First-principles data

Compound, Space group, Case, Method, Remark, Calculated band gap [eV], experimental value
tetragonal HfO6Pb2Zr, No. 123, on the lattice of Pb2ZrTiO6, B3LYP, -, 4.0, -
trigonal Ga3PSb2, No. 156, -, PBEsol0, "doubtful: the step to a band edge, which was taken from another method's bands, may not hold here", 0.0, -
cubic BaO3Ti, -, -0.8% uniaxial strain along [110], GW (G₀W₀@PBE), -, 3.0, "unstrained BaO3Ti (Pm-3m): band gap 3.41 eV (thermal gap from high-temperature equilibrium conductivity (above 600 C), conductivity minimum vs PO2)"
monoclinic Cd3HgS3Te, No. 8, -, HSEsol, -, 0.9, -
Sb2SeTe2, -, "isolated sheet, +3% uniaxial strain along a shortest lattice vector, other dimensions held", DFT (r2SCAN), -, 0.6, -
trigonal CGe5, No. 156, -, DFT (LDA), -, 0.0, -
beta-InSe, -, at 1 GPa, hybrid DFT (HSE06), -, 1.1, "InSe (P63/mmc) at ambient pressure: band gap 1.27 eV (300 K, optical absorption)"
monoclinic AlNbO4, C2/m, -2.4% uniaxial strain along [100], LAK, -, 4.2, -
sillimanite (Al2SiO5), Pnma, -, HSE06@PBE, -, 6.8, "band gap 9.1 eV (single crystal, XPS valence edge plus core-level electron energy loss onset)"
Cs2VPbCl6, Fm-3m, -, DFT-PBE, -, 0.8, -
In2Ga3AlN6, P3m1, -, r2SCANh, -, 1.5, -
orthorhombic Br3CsPb, -, -, DFT-PBE, -, 2.9, -